crystal & method & volume [Å³/atom] & experiment \\
\hline
GaAs & PET-OMAD-S (machine-learned potential) & 22.7 & volume = 22.59 Å³/atom (diffraction) \\